1. Ac3Pt4Ga4 (Immm, no. 71): r2SCAN V/N 22.9 Å³ per atom
2. ScAl3N4 (Amm2): r2SCAN V/N 11.4 Å³ per atom
3. Fe2Co13 (P-1, no. 2): r2SCAN+rVV10 V/N 10.8 Å³ per atom
4. Pd8RhSe15 (P1, no. 1): r2SCAN+rVV10 V/N 19.6 Å³ per atom
5. HfGa (Pnma, no. 62): PBEsol V/N 18.1 Å³ per atom; vs experiment: HfGa (Pbcm): volume 18.35 Å³/atom (diffraction)
6. Tc3Mn4Ga2 (P-1, no. 2): r2SCAN V/N 13.9 Å³ per atom
7. Rh2Sn (Pnma, no. 62): PBEsol V/N 15.5 Å³ per atom; vs experiment: volume 15.94 Å³/atom (diffraction)
8. La4Cu3Si (Pm, no. 6): r2SCAN V/N 25.1 Å³ per atom